Computed values

Compound	Space group	Case	experimental value	Functional	Remark	Result
tetragonal OsO4	No. 121	under 1 GPa	-	MVS	doubtful	harmonic average of the effective mass of holes over crystal directions 4.857 mₑ
trigonal Cs2NaTa3O9	No. 164	-	-	MACE-MPA-0 (machine-learned potential)	-	C44 113.1 GPa; Poisson's ratio (Voigt–Reuss–Hill average) 0.241; longitudinal wave speed cL in a polycrystal 6.367 km s⁻¹; shear sound speed (polycrystalline) 3.717 km s⁻¹; Debye temperature from elastic constants 512.6 K
tetragonal In3GaAs4	No. 139	under 1.5 GPa	-	MN15-L	-	electronic density of states near the Fermi level (within about 0.2 eV) 0.535 states/eV per atom
tetragonal Co4Au5In	No. 123	using the Co4Pt5In cell parameters	-	HSE	doubtful: it relaxed to a cell whose proportions differ from the given one's by over 8%	electronic density of states near the Fermi level (within about 0.2 eV) 0.357 states/eV per atom; electron spin polarization in an energy window around EF -36.70 %; largest atomic spin magnetic moment 2.345 Bohr magnetons
monoclinic Mo2NbTe6	No. 12	using the Mo2VTe6 cell parameters	-	TM	-	electronic density of states near the Fermi level (within about 0.2 eV) 0.621 states/eV per atom; electron spin polarization in an energy window around EF 19.31 %; largest atomic spin magnetic moment 0.194 Bohr magnetons
monoclinic In3GaP4O16	No. 5	-	-	MN15-L	-	average electron effective mass 0.30 mₑ
tetragonal NbCu2Co	No. 123	-	-	HSE	-	computed electronic band gap 0.00 eV
tetragonal Cu4Ga	No. 121	-	-	GGA-PBEsol	-	mean atomic volume 13.5 Å³ per atom
monoclinic HfTi4N	No. 15	+2.4% equibiaxial strain in (010)	-	PET-MAD-S 1.6 (machine-learned potential)	-	energy difference ΔE with respect to the unstrained lattice 12.64 meV atom⁻¹; average in-plane stress (tensile positive) 5.248 GPa
tetragonal LaIrAl6	No. 123	-	-	r²SCAN-L	-	electronic density of states near the Fermi level (within about 0.2 eV) 0.339 states/eV per atom
hexagonal HfZrSbP	No. 187	using the HfZrAsP cell parameters	-	PET-MAD-S 1.6 (machine-learned potential)	-	Voigt–Reuss–Hill shear modulus 87.98 GPa; Young's modulus E in the Hill approximation 223.8 GPa; C11 231.2 GPa; C12 104.3 GPa; C13 140.6 GPa; C33 247.9 GPa
monoclinic Ag6Si2O7	No. 12	-	volume = 14.11 Å³/atom (diffraction)	GGA-PBEsol	-	mean atomic volume 13.9 Å³ per atom
ε-TeI4	-	+2.4% biaxial (001) strain at constant perpendicular cell length	-	r²SCAN+D3(BJ)	-	average electron effective mass 1.25 mₑ
monoclinic Mo2Pt2Se5Te3	No. 6	-	-	HSE	-	computed electronic band gap 0.00 eV
rhombohedral Hg3Al2Se6	No. 146	-	-	HSE	-	mean atomic volume 28.0 Å³ per atom
tetragonal HfFeBC	No. 129	+4.5% equibiaxial strain in (001)	-	PET-OMat-S (machine-learned potential)	not the ground state	energy difference ΔE with respect to the unstrained lattice 57.60 meV atom⁻¹; average in-plane stress (tensile positive) 17.80 GPa
orthorhombic AgC2N3	No. 62	under 8 GPa	-	GGA-PBEsol	-	average electron effective mass 0.63 mₑ
Ag2HgSiS2Te2	C2	-	-	r²SCAN	-	mass density 6.007 g/cm³; mean nearest-neighbour (NN) spacing 2.411 angstrom; unit cell dimension a 13.24 angstrom; length of lattice vector b 5.949 angstrom; c lattice constant 5.897 angstrom; conventional unit-cell parameter β 114.6 °
KBaBi	P-62m	-	-	HSE	-	computed electronic band gap 0.75 eV
trigonal SiSn	No. 156	-	-	GFN1-xTB (tight binding)	-	Voigt–Reuss–Hill shear modulus 23.83 GPa; Young's modulus E in the Hill approximation 63.03 GPa; C11 96.57 GPa; C12 49.11 GPa; C13 36.79 GPa; C33 94.96 GPa
L12 CrPd3	-	+1.6% equibiaxial strain in (001)	-	HSE	doubtful	energy difference ΔE with respect to the unstrained lattice 3.552 meV atom⁻¹; average in-plane stress (tensile positive) 0.917 GPa
Sr3Sc2HfO9	P-3m1	-	-	MACE-MPA-0 (machine-learned potential)	without LO-TO splitting	highest Γ-point phonon frequency 724 cm⁻¹
tetragonal CO2	No. 136	under 0.5 GPa	-	PBEsol+D3	-	computed electronic band gap 6.57 eV
tetragonal Cd2GePbP4	No. 82	-	-	SevenNet-0 (machine-learned potential)	-	C44 17.30 GPa; Poisson's ratio (Voigt–Reuss–Hill average) 0.377; longitudinal wave speed cL in a polycrystal 3.616 km s⁻¹; shear sound speed (polycrystalline) 1.606 km s⁻¹; Debye temperature from elastic constants 182.3 K
cubic InAuSb	No. 216	-	-	MS2	-	E_form -0.10 eV per atom
monoclinic ScCrW4	No. 8	under 6 GPa	-	r²SCAN	-	unit cell dimension a 10.01 angstrom; length of lattice vector b 3.106 angstrom; c lattice constant 6.283 angstrom; mass density 14.94 g/cm³; mean nearest-neighbour (NN) spacing 2.639 angstrom; min. Sc–1NN distance 2.740 angstrom
Co2CuAl4	R-3m	on the lattice of Ir2CuAl4	-	GGA-PBEsol	-	electronic density of states near the Fermi level (within about 0.2 eV) 0.424 states/eV per atom
rhombohedral BaGa2PbO6	No. 148	-	-	SevenNet-0 (machine-learned potential)	without LO-TO splitting	highest Γ-point phonon frequency 527 cm⁻¹
monoclinic MgZnS2	No. 6	-	-	PET-OMAD-S (machine-learned potential)	-	energy relative to the Cm ordering 3.066 meV atom⁻¹
tetragonal Pb4CdSeTe4	No. 139	-	-	HSE	-	strong-absorption onset (α = 10 μm⁻¹) 1.592 eV; R at 589 nm 58.32 %; refractive index at a wavelength of 589 nm 5.936; absorption index k at 589 nm 2.976; refractive index at a wavelength of 193 nm 1.212; absorption index k at 193 nm 1.335
cubic Ba2AlNbO6	No. 225	+1% equibiaxial strain in (111)	-	r²SCAN	doubtful: the result may have an error that comes from the set-up or the analysis	average electron effective mass 1.12 mₑ
Pd5Sn	Pmmn	-	-	GGA-PBEsol	-	mean atomic volume 15.3 Å³ per atom